When K2CaC2O6 (space group R-3m) is calculated with HSE06, the calculated widest gap near the Fermi level is 6.358 eV and the calculated gap between filled and empty levels is 6.358 eV. When the PtPb$_4$ (100) surface (space group P4/nbm, No. 125) (6.7 Å thin film) is calculated with PBEsol, the mean distance to the nearest neighbour is 2.850 Å, the distance between the film's outermost nuclei is 4.283 Å and the shortest distance between two atoms is 2.801 Å. We ran LAK on Pb4Hf2TiSnO12 (space group I4mm) and found that its energy of formation is -2.59 eV/atom. When Cd$_6$SeS$_5$ (space group Cm, No. 8) is calculated with optB88-vdW (remark: doubtful: it includes the strain energy of another functional's geometry), the energy of formation is -0.71 eV/atom. When MgCd$_2$S$_3$ (space group Imm2, No. 44) is calculated with PBE (remark: doubtful: it includes the strain energy of another functional's geometry), the energy of formation is -0.90 eV/atom. We ran PBE on WSSe (space group P-3m1, No. 164) and found that its calculated band gap is 0.72 eV. In experiments on WSSe (P3m1), the optical gap is 1.9 eV (film, 1 layer, 0 K, photoluminescence). We ran HSE06 on orthorhombic MgSiN$_2$ (space group Pna2$_1$, No. 33) and found that its calculated band gap is 5.34 eV. As measured, MgSiN2 (Pna21) has a band gap of 5.6 eV (X-ray emission and absorption). When HfZrSiGe (space group Pmn2$_1$, No. 31) is calculated with PBE (remark: doubtful: it includes the strain energy of another functional's geometry), the energy of formation is -0.80 eV/atom. We ran PBEsol on a 2D form of Zr$_3$Cl$_4$F$_2$ (remark: doubtful: the cell and its end members may not have kept one structure) and found that its energy of mixing from ZrCl2 and ZrF2 as such sheets is 3.703 meV/atom. We ran r2SCAN on Y2Lu2S3O3 (space group C2) (remark: doubtful: the cell and its end members may not have kept one structure) and found that its energy of mixing from YLuO3 and YLuS3 in the R32 structure is 137.7 meV/atom. When the neutral hydrogen interstitial in β-Si$_3$N$_4$ (Si-rich environment, 28 atoms per supercell) is calculated with PBEsol, the defect formation energy is 3.56 eV. We ran r2SCAN on the neutral hydrogen interstitial in CaPbMo$_2$O$_8$ (space group I-4, No. 82) (24 atoms per supercell) and found that its largest shift of a host atom is 0.540 Å. When the PtPdSi$_2$ (010) surface (space group Pmc2$_1$, No. 26) (12.2 Å thin film) is calculated with PBE, the surface energy is 1.88 J/m2. When a slab cut parallel to the (001) plane of Ta$_2$VC$_3$ (slab thickness ca. 14 Å, Miller indices {110} referred to the underlying cubic lattice) is calculated with PBE, the lattice constant a is 3.109 Å, the lattice constant b is 4.401 Å, the mean distance to the nearest neighbour is 2.143 Å and the height between the outermost atoms is 12.39 Å. We ran PBE on a slab cut parallel to the (110) plane of LiI (approx. thickness 11 Å, Cl instead of the outermost I) and found that its ionization energy is 4.75 eV. We ran LDA on the AgCu$_2$Sn (001) surface (space group Cmcm, No. 63) (8.8 Å thin film) (remark: doubtful: it includes the strain energy of another functional's geometry) and found that its surface energy is 1.06 J/m2.